crystal & space group & system & functional & remark & result & expt. \\
\hline
PdSn2 & #127 & (111) surface plane & r2SCAN & - & surface energy σ 0.63 J/m^2 & - \\
NaMg2AlO4 & #31 & ion: Cu, by: interstitial, directions: 1 & HSE06 (on a learned potential's structures, which DFT didn't relax again where its forces were small, with any size correction from that potential's own relaxations, and in HSE06's lattice) & here with no correction for the supercell's size & lowest barrier to long-range interstitial Cu migration with the HSE06 hybrid functional 0.68 eV & - \\
UPdSn & #216 & - & r2SCAN & - & largest atomic magnetic moment 2.29 Bohr magnetons; magnetisation μ0M 0.00 T; Fermi-level spin polarization magnitude 0.00 %; energy gain of the FM state over the most stable alternative spin configuration -47 meV per magnetic atom & UPdSn (antiferromagnetic phase, P63mc): ordered moment 2 μB (for U) \\
CoGa3(BO3)4 & #2 & - & r2SCAN & - & shear modulus G 126 GPa; E 318 GPa & - \\